First-principles data

Task: estimate the GGA-PBEsol result for GeSnSi4N8 (P1) ([100] axis strained uniaxially by +1.2%).
Answer: cell length a 5.844 angstrom, cell length b 5.800 angstrom, c-axis lattice parameter 5.801 angstrom, theoretical density 4.568 g/cm3, nearest-neighbor distance averaged over all atoms 1.766 angstrom and minimum first-shell distance around Si 1.701 angstrom

Q: What does PBE+U give for the rubidium nickel lead fluoride RbNiPbF7 (Cmcm)?
A: The cell length a is 6.605 angstrom, the cell length b is 11.56 angstrom and the c-axis lattice parameter is 8.264 angstrom.

Task: estimate the GGA-PBE result for the scandium aluminum arsenide ScAlAs2 (P3m1) (at a pressure of 4 GPa).
Answer: cell length a 4.084 angstrom, c-axis lattice parameter 6.832 angstrom, theoretical density 3.732 g/cm3 and nearest-neighbor distance averaged over all atoms 2.477 angstrom

Q: What does GGA-PBEsol give for the gallium aluminum arsenide GaAl2As3 (P3m1)?
A: The cell length a is 4.014 angstrom, the c-axis lattice parameter is 9.825 angstrom, the theoretical density is 4.221 g/cm3 and the nearest-neighbor distance averaged over all atoms is 2.456 angstrom.

Q: What does GGA-PBE give for a 2D sheet of hafnium zirconium tin sulfide HfZrSnS6?
A: The cell length a is 6.382 angstrom, the nearest-neighbor distance averaged over all atoms is 2.568 angstrom, the separation of the outermost nuclei along the surface normal is 2.924 angstrom, the minimum first-shell distance around Hf is 2.561 angstrom and the longest Hf–X distance (X = first-shell neighbor) is 2.561 angstrom.

Task: estimate the r2SCAN+D3(BJ) result for the zirconium platinum selenide ZrPtSe4 (P2/m) (at a pressure of 8 GPa).
Answer: cell length a 5.610 angstrom, cell length b 3.687 angstrom, c-axis lattice parameter 5.877 angstrom, theoretical density 8.241 g/cm3, nearest-neighbor distance averaged over all atoms 2.545 angstrom and mean Zr-site bond distance (CN = 6) 2.635 angstrom

Measurements on CrSb (NiAs type, P63/mmc) at ambient pressure find a = 4.11, c = 5.44 Å. Measurements on CrSb (hexagonal, P63/mmc) at ambient pressure find a density of 7.11 g/cm³ (298 K).
Task: estimate the GGA-PBEsol result for NiAs-type CrSb (at a pressure of 10 GPa).
Answer: cell length a 3.831 angstrom, c-axis lattice parameter 5.559 angstrom, theoretical density 8.167 g/cm3, nearest-neighbor distance averaged over all atoms 2.612 angstrom, minimum first-shell distance around Sb 2.612 angstrom and longest Sb–X distance (X = first-shell neighbor) 2.612 angstrom

When unstrained GaAs (P63mc) is measured, a = 3.989, c = 6.564 Å (powder). When unstrained GaAs (zincblende, F-43m) is measured, the density is 5.32 g/cm³ (300 K).
Q: What does GGA-PBEsol give for WZ GaAs (-0.75% (0001) biaxial strain)?
A: The cell length a is 3.980 angstrom, the c-axis lattice parameter is 6.631 angstrom, the theoretical density is 5.281 g/cm3, the nearest-neighbor distance averaged over all atoms is 2.449 angstrom, the minimum first-shell distance around Ga is 2.449 angstrom and the longest Ga–X distance (X = first-shell neighbor) is 2.469 angstrom.

As measured, Ni (P63/mmc) has a = 2.5, c = 4.09 Å (hexagonal, condensed from nickel vapour). As measured, Ni (fcc, Fm-3m) has a density of 8.91 g/cm³ (298 K).
Q: What does GGA-PBE give for hcp Ni (P63/mmc)?
A: The cell length a is 2.483 angstrom, the c-axis lattice parameter is 4.088 angstrom, the theoretical density is 8.931 g/cm3 and the nearest-neighbor distance averaged over all atoms is 2.483 angstrom.

Q: What does GGA-PBE give for SnSi4CGe4 (R3m)?
A: The cell length a is 3.883 angstrom, the c-axis lattice parameter is 48.24 angstrom, the theoretical density is 4.221 g/cm3 and the nearest-neighbor distance averaged over all atoms is 2.345 angstrom.

Experiment gives unstrained CuAl (η, C2/m) a density of 5.31 g/cm³.
Q: What does GGA-PBE give for eta2-CuAl (C2/m) (+1.6% (100) biaxial strain)?
A: The cell length a is 12.10 angstrom, the cell length b is 4.164 angstrom, the c-axis lattice parameter is 7.033 angstrom, the theoretical density is 5.216 g/cm3, the nearest-neighbor distance averaged over all atoms is 2.484 angstrom and the minimum first-shell distance around Al is 2.396 angstrom.

Experiment gives Rh2CuSe4 (cubic spinel, Fd-3m) at ambient pressure a = 10.264 Å (300 K, powder XRD).
Task: estimate the r²SCAN result for spinel Rh2CuSe4 (at a pressure of 20 GPa).
Answer: cell length a 9.840 angstrom, theoretical density 8.159 g/cm3, nearest-neighbor distance averaged over all atoms 2.282 angstrom, minimum first-shell distance around Rh 2.402 angstrom, longest Rh–X distance (X = first-shell neighbor) 2.402 angstrom and volumetric change -13.00 %

Q: What does PBE+U give for CsCoTiF7 (Cmcm)?
A: The cell length a is 6.318 angstrom, the cell length b is 12.46 angstrom and the c-axis lattice parameter is 8.081 angstrom.

As measured, unstrained HfS2 (P-3m1) has a = 3.635, c = 5.856 Å. As measured, unstrained HfS2 (hexagonal, P-3m1) has a density of 6.03 g/cm³ (theoretical density).
Q: What does PBE+D3(BJ) give for 1T-HfS2 (P-3m1) (+2% uniaxial strain along [1-100])?
A: The cell length a is 3.649 angstrom, the c-axis lattice parameter is 5.736 angstrom, the theoretical density is 6.162 g/cm3, the nearest-neighbor distance averaged over all atoms is 2.537 angstrom, the minimum first-shell distance around Hf is 2.537 angstrom and the longest Hf–X distance (X = first-shell neighbor) is 2.553 angstrom.

In the lab, unstrained Ta2Mg4O9 (P-3c1) shows a = 5.163, c = 14.035 Å (single crystal, single-crystal X-ray diffraction).
Q: What does r²SCAN give for corundum-type Ta2Mg4O9 (P-3c1) (-2.4% (11-20) biaxial strain)?
A: The cell length a is 5.082 angstrom, the c-axis lattice parameter is 13.69 angstrom, the theoretical density is 6.413 g/cm3, the nearest-neighbor distance averaged over all atoms is 1.947 angstrom, the minimum first-shell distance around Ta is 1.892 angstrom and the longest Ta–X distance (X = first-shell neighbor) is 2.114 angstrom.

Task: estimate the r2SCAN+rVV10 result for Mo2Ta2SeTe7 (Pm) (+0.75% (001) biaxial strain).
Answer: cell length a 6.449 angstrom, cell length b 3.539 angstrom, c-axis lattice parameter 13.57 angstrom, theoretical density 8.199 g/cm3, nearest-neighbor distance averaged over all atoms 2.724 angstrom and minimum first-shell distance around Te 2.694 angstrom

Q: What does GGA-PBEsol give for SmNiFeSn2 (I-4m2)?
A: The cell length a is 4.361 angstrom, the c-axis lattice parameter is 10.65 angstrom, the theoretical density is 8.235 g/cm3 and the nearest-neighbor distance averaged over all atoms is 2.682 angstrom.

Q: What does GGA-PBE give for Al3AsSb2 (P-4m2) (+0.75% uniaxial strain along [001])?
A: The cell length a is 4.283 angstrom, the c-axis lattice parameter is 18.30 angstrom, the theoretical density is 3.950 g/cm3, the nearest-neighbor distance averaged over all atoms is 2.609 angstrom, the minimum first-shell distance around As is 2.544 angstrom and the longest As–X distance (X = first-shell neighbor) is 2.545 angstrom.

Task: estimate the GGA-PBE result for ordered Sn0.1875Si0.3125Ge0.5 (Cm) (Cm site ordering, fraction of unlike pairs = 50%).
Answer: cell length a 13.63 angstrom, cell length b 4.117 angstrom, c-axis lattice parameter 14.30 angstrom, theoretical density 4.529 g/cm3, nearest-neighbor distance averaged over all atoms 2.470 angstrom and β (conventional cell) 99.92 deg

Experiment gives unstrained ZnO (P63mc) a = 3.25, c = 5.206 Å and a density of 5.606 g/cm³ (bulk).
Task: estimate the GGA-PBEsol result for wurtzite ZnO (P63mc) ([11-20] axis strained uniaxially by -0.75%).
Answer: cell length a 3.232 angstrom, c-axis lattice parameter 5.225 angstrom, theoretical density 5.748 g/cm3, nearest-neighbor distance averaged over all atoms 1.967 angstrom, minimum first-shell distance around O 1.967 angstrom and longest O–X distance (X = first-shell neighbor) 1.974 angstrom

Q: What does GGA-PBE give for Co2Au2In3Al3 intermetallic (Pm) (+2.4% (001) biaxial strain)?
A: The cell length a is 5.499 angstrom, the cell length b is 4.427 angstrom, the c-axis lattice parameter is 7.551 angstrom, the theoretical density is 8.466 g/cm3, the nearest-neighbor distance averaged over all atoms is 2.581 angstrom and the minimum first-shell distance around Al is 2.382 angstrom.

Task: estimate the GGA-PBEsol result for a 2D sheet of C.
Answer: cell length a 2.459 angstrom, nearest-neighbor distance averaged over all atoms 1.419 angstrom and separation of the outermost nuclei along the surface normal 0.000 angstrom

Q: What does GGA-PBEsol give for In6P5As (Cm)?
A: The cell length a is 7.229 angstrom, the cell length b is 12.52 angstrom, the c-axis lattice parameter is 7.229 angstrom, the theoretical density is 4.945 g/cm3, the nearest-neighbor distance averaged over all atoms is 2.547 angstrom and the β (conventional cell) is 109.5 deg.

Q: What does rev-vdW-DF2 give for Sn2TiS3Se3 (P3m1) (at a pressure of 0.5 GPa)?
A: The cell length a is 3.662 angstrom, the c-axis lattice parameter is 17.67 angstrom, the theoretical density is 5.004 g/cm3, the nearest-neighbor distance averaged over all atoms is 2.598 angstrom and the mean Ti-site bond distance (CN = 6) is 2.586 angstrom.